DFT results

According to GGA-PBEsol, hexagonal close-packed Re has a V/N of 14.6 A^3/atom. In experiments on it, the volume is 14.71 Å³/atom (diffraction).

At the GGA-PBEsol level, KSnPBr2 (#187) shows a V/N of 31.7 A^3/atom.

At the r²SCAN level, Ti3SiGe4 (P3m1) shows a V/N of 24.4 A^3/atom.

According to GGA-PBEsol, zinc-blende CdTe has a V/N of 34.2 A^3/atom. Measurements on it find a volume of 34.01 Å³/atom (diffraction).

According to PET-MAD-S 1.6 (machine-learned potential), TiGe3Si2N8 (#6) has a V/N of 11.9 A^3/atom.

At the r²SCAN level, ZrSi2O6 (C222) (at 1.5 GPa) shows a V/N of 16.8 A^3/atom.

According to LDA, IrAgRuAl9 (P4mm) has a V/N of 14.5 A^3/atom.

According to GGA-PBE, the rhenium iron arsenide ReFeAs (#189) (at 5 GPa) has a V/N of 12.9 A^3/atom.